compound  symmetry  case  theory  cell volume per atom [Å³/atom]  experimental value
HfZrSiPd  Pm  -  rev-vdW-DF2  18  -
Cd8S3Se3Te2  P4mm  -  rev-vdW-DF2  24  -
GaAlSc2SiO8  Cm  -  MACE-MPA-0 (machine-learned potential)  11  -
3R-NiAgO2  R-3m  -0.8% axial strain in the [11-20] direction  PET-OMat-S (machine-learned potential)  12  unstrained NiAgO2 (R-3m): volume = 11.45 Å³/atom (diffraction)